Simulation summary

Q: What does rSCAN give for ordered Mg0.2Cd0.8O in R3m, rhombohedral?
A: The theoretical band gap is 0.32 eV.

Task: estimate the MS2 result for CuSn5O6 in P4mm.
Answer: density of states within about 0.4 eV of the Fermi level 0.130 states/eV per atom

Q: What does DFT (PBE) give for Ruddlesden–Popper Sr4V3O10 (-0.5% biaxial strain in the (001) plane)?
A: The density of states within about 0.4 eV of the Fermi level is 0.320 states/eV per atom, the spin polarisation near the Fermi level is 23.78 %, the largest spin moment on one atom is 0.449 μB, the energy relative to the unstrained cell is 0.420 meV/atom and the mean in-plane stress, positive in tension is -1.354 GPa.

Task: estimate the optB88-vdW result for Ag1 Al1 Cu2 in R-3m, rhombohedral (at 16 GPa).
Answer: volume 12.8 Å³ per atom

Task: estimate the r2SCAN meta-GGA result for cuprous telluride in Cmcm, orthorhombic.
Answer: density of states within about 0.2 eV of the Fermi level 0.078 states/eV per atom

Q: What does vdW-DF2 give for a two-dimensional (2D) nanosheet of gallium(II) selenide (remark: without LO-TO splitting)?
A: The top optical phonon is 275 cm⁻¹.

Q: What does PET-OMat-S (machine-learned potential) give for L21 MnFe2Al (remark: not the ground state)?
A: The energy of formation is -0.21 eV per atom.

Task: estimate the PET-OMAD-S (machine-learned potential) result for ordered Ga0.5Al0.5P in R3m, rhombohedral (+2.4% biaxial strain in the (0001) plane).
Answer: energy relative to the unstrained cell 12.41 meV/atom and mean in-plane stress, positive in tension 3.957 GPa

Task: estimate the PBE+D3(BJ) result for lithium formate monohydrate (LiCH3O3).
Answer: lattice constant a 9.918 Å, lattice constant c 4.825 Å, density 1.518 g/cm³, mean distance to the nearest neighbour 1.207 Å, shortest distance from H to its first shell of neighbours 0.991 Å and longest distance from H to its first shell of neighbours 1.109 Å
As measured, it has a = 9.989, b = 6.504, c = 4.856 Å (X-ray diffraction, on the paper's own axes).

Q: What does DFT (PBEsol) give for rock-salt ScN in Fm-3m (-2.4% uniaxial strain along [110])?
A: The volume is 11.0 Å³ per atom.
Experimentally, unstrained ScN (Fm-3m) has a volume of 11.46 Å³/atom (diffraction).

Q: What does DFT (PBEsol) give for Al1 Ga1 In2 N4 in Cm, monoclinic (-0.5% biaxial strain in the (100) plane)?
A: The hole mass (harmonic mean over directions) is 0.298 m_e, the energy relative to the unstrained cell is 0.671 meV/atom and the mean in-plane stress, positive in tension is -1.632 GPa.

Q: What does DFT (PBE) give for LaYAl2O6 in I-42m?
A: The theoretical band gap is 3.70 eV.

Q: What does PBEsol+D3(BJ) give for ordered Mg0.5Zn0.5Se in P63mc, hexagonal?
A: The hole mass (harmonic mean over directions) is 0.352 m_e, the shear modulus (Hill average) is 16.56 GPa, the Young's modulus (Hill average) is 45.31 GPa, the elastic constant C11 is 81.27 GPa and the elastic constant C12 is 48.36 GPa.

Task: estimate the r2SCAN meta-GGA result for manganese gallium nitride in Pm-3m, cubic (+1.6% biaxial strain in the (001) plane, other dimensions held).
Answer: density of states within about 0.2 eV of the Fermi level 0.595 states/eV per atom, spin polarisation near the Fermi level -41.71 % and largest spin moment on one atom 2.987 μB
Experimentally, unstrained Mn3GaN (cubic, Pm-3m) has an ordered moment of 2.34 μB (for Mn, 4.2 K).

Task: estimate the BLYP result for fluorite-type stannic oxide.
Answer: density of states within about 0.2 eV of the Fermi level 0.049 states/eV per atom

Q: What does PET-OMat-S (machine-learned potential) give for a two-dimensional (2D) nanosheet of tantalum(IV) selenide (+1% biaxial strain in its plane)?
A: The lowest optical phonon at the zone centre (negative if imaginary) is 132.5 cm⁻¹.

Task: estimate the WC result for NbAs in I41md.
Answer: shear modulus (Hill average) 94.80 GPa, Young's modulus (Hill average) 241.2 GPa, elastic constant C11 289.2 GPa, elastic constant C12 152.8 GPa, elastic constant C13 121.3 GPa and elastic constant C33 234.8 GPa

Task: estimate the LAK result for fcc Ir in Fm-3m (-0.75% biaxial strain in the (111) plane).
Answer: density of states within about 0.2 eV of the Fermi level 0.878 states/eV per atom, mean Fermi velocity 8.154 10⁵ m/s, energy relative to the unstrained cell 3.837 meV/atom and mean in-plane stress, positive in tension -5.670 GPa

Q: What does DFT (PBE) give for Sr2TiMnO6 in Fm-3m (+2.4% biaxial strain in the (001) plane)?
A: The largest spin moment on one atom is 2.292 μB.

Task: estimate the r2SCAN meta-GGA result for Mg5 O6 Zn1 in P2/m, monoclinic.
Answer: theoretical band gap 4.17 eV

Task: estimate the r2SCAN meta-GGA result for ordered Ga0.5Al0.5As in P3m1, trigonal.
Answer: density 4.483 g/cm³, mean distance to the nearest neighbour 2.454 Å, lattice constant a 4.000 Å, lattice constant c 6.589 Å and mean distance from the As site to its 4 nearest neighbours 2.457 Å

Q: What does PET-OMAD-S (machine-learned potential) give for S1 Se1 Sn4 Te2 in P2/m, monoclinic (-3% biaxial strain in the (001) plane)?
A: The volume is 27.3 Å³ per atom.

Q: What does DFT (PBEsol) give for chalcopyrite LiGaTe2 in I-42d?
A: The lattice constant a is 6.312 Å, the lattice constant c is 11.77 Å, the density is 4.702 g/cm³ and the mean distance to the nearest neighbour is 2.648 Å.
Experimentally, it has a = 6.338, c = 11.701 Å (chalcopyrite, 300 K, powder XRD).

Task: estimate the PBE+D3(BJ) result for S6 Ta1 Te2 W3 in P-6m2, hexagonal.
Answer: energy of formation -0.74 eV per atom

Task: estimate the r2SCAN meta-GGA result for gamma'-molybdenum monocarbide in P63/mmc, hexagonal.
Answer: volume 10.4 Å³ per atom

Task: estimate the PW91 result for rock-salt hafnium mononitride in Fm-3m, cubic.
Answer: density of states within about 0.4 eV of the Fermi level 0.301 states/eV per atom

Q: What does r²SCAN+SOC give for Ta3Nb2VN6 in P3 (remark: doubtful: it includes the strain energy of another functional's geometry)?
A: The energy of formation is -1.30 eV per atom.

Task: estimate the DFT-LDA result for ordered Sn0.5Si0.5C in Pmm2, orthorhombic.
Answer: energy of formation 0.74 eV per atom

Q: What does TPSS give for LaYO3 in P3m1 (+1.2% biaxial strain in the (0001) plane)?
A: The mean electron mass is 1.00 electron masses.

Q: What does SevenNet-0 (machine-learned potential) give for SrCl2 in Pnnm (on the lattice of CaCl2) (remark: without LO-TO splitting)?
A: The top optical phonon is 243 cm⁻¹.

Q: What does DFT-LDA give for titania in P42/nmc, tetragonal (at 8 GPa)?
A: The volume is 9.0 Å³ per atom.
Measurements on TiO2 (P42/mnm) at ambient pressure find a volume of 10.39 Å³/atom (diffraction).

Task: estimate the r²SCAN+SOC result for AlN in Fm-3m.
Answer: theoretical band gap 5.54 eV
Experiment gives AlN (hexagonal, P63mc) a band gap of 6.28 eV (0 K).